Q: What does PBEsol give for W₉Tl₂Si₁₆ in C2 (intermediate pair configuration)?
A: The calculated gap between filled and empty levels is 0.000 eV.

Q: What does PBEsol give for the point defect Bi_Te (site 2 of 3) in Zn₄STe₃ in P3m1 (1-in-12 replacement) (remark: doubtful: the moment doesn't fit the electron count, so bands are partly filled on this k-mesh)?
A: The calculated gap between filled and empty levels is 0.000 eV.

Q: What does vdW-DF2 give for the point defect Ir_Ti in cubic titanium(IV) sulfide (1-in-16 replacement)?
A: The calculated gap between filled and empty levels is 0.000 eV.

Task: estimate the HSE06 result for the point defect Al_Hg (site 2 of 2) in CdHg₄Te₅ in Cm (1-in-12 replacement).
Answer: calculated gap between filled and empty levels 0.000 eV

Q: What does LDA give for the point defect Cu_Sn in PbSnS₂ in R-3m (25% Cu doping)?
A: The calculated gap between filled and empty levels is 0.000 eV.

Task: estimate the LDA result for Sc₆AlN₇ in Immm.
Answer: calculated gap between filled and empty levels 0.037 eV

Task: estimate the HSE06 result for S substituting for Sb (site 2 of 2) in Ga2PSb in P3m1 (1 in 8).
Answer: calculated gap between filled and empty levels 0.000 eV

Task: estimate the PBEsol result for the point defect Vac_O⁰ (site 5 of 5) in NiSe₂V₂O₁₀ in P-1 (30 atoms/cell).
Answer: calculated gap between filled and empty levels 0.000 eV

Q: What does PBEsol give for the point defect V_Sn⁰ (site 2 of 2) in SnSiGe₂ in C222 (24 atoms/cell) (remark: doubtful: it relaxed to a cell whose proportions differ from the given one's by over 8%)?
A: The calculated gap between filled and empty levels is 0.000 eV.

Task: estimate the r²SCAN result for the point defect Si_P in BaMnP₂Se₈ in P-3 (1-in-6 replacement) (remark: doubtful: the moment doesn't fit the electron count, so bands are partly filled on this k-mesh).
Answer: calculated gap between filled and empty levels 0.000 eV

Task: estimate the PBE0 result for Co substituting for Al (4-fold site) in Mg2InAl3O8 in C2/m (1 in 6).
Answer: calculated gap between filled and empty levels 3.599 eV, net spin moment of the cell 4 μB and largest spin moment on one atom 3.108 μB

Task: estimate the r²SCAN result for the point defect Ge_P in In₃N₂P in Cc (1-in-6 replacement).
Answer: calculated gap between filled and empty levels 0.000 eV

Task: estimate the HSE06 result for a neutral In-on-As antisite in In3PAsSb in P-4m2 (24-atom cell) (remark: doubtful: the moment doesn't fit the electron count, so bands are partly filled on this k-mesh).
Answer: calculated gap between filled and empty levels 0.000 eV, net spin moment of the cell 1 μB and largest spin moment on one atom 0.183 μB

Q: What does MS1 give for the point defect Nb_W (site 3 of 3) in W₃MoS₂Te₆ in Pmm2 (1-in-6 replacement)?
A: The calculated gap between filled and empty levels is 0.000 eV.

Q: What does PBEsol give for MgCd₂Hg₂Te₅ in Cm?
A: The calculated gap between filled and empty levels is 0.080 eV and the calculated widest gap near the Fermi level is 0.248 eV.

Task: estimate the DD-r²SCANH result for the point defect V_Mg⁰ (site 2 of 3) in Mg₃Sc₂SiO₈ in Cm (28 atoms/cell).
Answer: calculated gap between filled and empty levels 3.231 eV, net spin moment of the cell 2 μB and largest spin moment on one atom 0.836 μB

Q: What does LDA give for CuSi₂P₃ in Cm?
A: The calculated gap between filled and empty levels is 0.000 eV.

Q: What does DSH give for Re substituting for Si in orthorhombic BeSiN2 in Pna21 (1 in 8)?
A: The calculated gap between filled and empty levels is 2.860 eV, the net spin moment of the cell is 1 μB and the largest spin moment on one atom is 0.526 μB.

Q: What does optPBE-vdW give for a two-dimensional structure of Bi₂SbGaTe₆?
A: The calculated gap between filled and empty levels is 0.237 eV.

Task: estimate the HSE06 result for CaMgSn in P4/nmm.
Answer: calculated gap between filled and empty levels 0.154 eV

Q: What does r²SCAN give for the point defect P_O in zircon-type lutetium vanadate in I4₁/amd (1-in-24 replacement)?
A: The calculated gap between filled and empty levels is 0.698 eV.

Q: What does PBEsol give for the point defect Bi_As in BaHfAs₂O₈ in P-3 (25% Bi doping)?
A: The calculated gap between filled and empty levels is 1.698 eV.

Q: What does SOGGA11 give for the point defect Ni_Co in K₂AuCoO₄ in Pm (1-in-4 replacement)?
A: The calculated gap between filled and empty levels is 0.000 eV.

Task: estimate the B1WC result for Li₄NpO₅ in I4/m.
Answer: calculated gap between filled and empty levels 3.375 eV and largest spin moment on one atom 1.191 μB

Q: What does HSE06 give for In₇AsSb₆ in I-4m2?
A: The calculated gap between filled and empty levels is 0.198 eV.

Q: What does r²SCAN+rVV10 give for Sb substituting for P (site 2 of 2) in Nb2AsP in C2 (1 in 9)?
A: The calculated gap between filled and empty levels is 0.000 eV.

Task: estimate the PBEsol result for the point defect V_Se⁰ in Sr₄GeSeI₂ in P2/m (32 atoms/cell).
Answer: calculated gap between filled and empty levels 0.057 eV

Q: What does r²SCAN0 give for the point defect Nb_Mo in CsVMo₂O₈ in P-3 (1-in-6 replacement)?
A: The calculated gap between filled and empty levels is 0.974 eV and the net spin moment of the cell is 5 μB.

Q: What does PBE0 give for Cu₃P₂O₈ in R3 (remark: not the ground state)?
A: The calculated gap between filled and empty levels is 4.158 eV and the largest spin moment on one atom is 0.780 μB.
In experiments on Cu3P2O8 (P-1), the ordered moment is 0.68 μB (for Cu).

Task: estimate the r²SCAN+D3(BJ)-ATM result for the point defect P_In⁰ (site 2 of 2) in In₃AlP₂As₂ in C2 (32 atoms/cell).
Answer: calculated gap between filled and empty levels 0.000 eV

Task: estimate the LDA+SOC result for Cu₂HgO₄ in I4₁/a.
Answer: calculated gap between filled and empty levels 0.127 eV

Task: estimate the HSEsol result for the point defect Sb_Ga in WZ gallium(III) arsenide (1-in-18 replacement).
Answer: calculated gap between filled and empty levels 0.191 eV and largest spin moment on one atom 0.000 μB